With GGA-PBE, we obtain for 3C-SiC (uniaxial strain ∥ [001]: -1%) (remark: without LO-TO splitting) a top zone-centre optical mode of 780 1/cm. In the lab, unstrained SiC (3C (zinc blende), F-43m) shows a highest zone-centre phonon of 797.5 cm⁻¹ (292 K, FTIR reflectance).
Calculations on Cs2LiLuCl6 (R-3m) with GGA-PBE yield an electron effective mass m* of 1.21 m₀.
Calculations on tetragonal ZrO₂ (uniaxial strain ∥ [001]: -2.4%) with GW (G0W0 from PBE) yield a calculated VBM–CBM gap of 5.22 eV. When unstrained ZrO2 (tetragonal, P42/nmc) is measured, the band gap is 5.8 eV.
With PET-OMat-S (machine-learned potential), we obtain for a sheet of TaSnSe4 (+1.2% biaxial strain in its plane) an E_strained − E_unstrained of 2.282 meV/atom and a mean in-plane stress (σxx + σyy)/2 (negative in compression) of 0.731 N/m.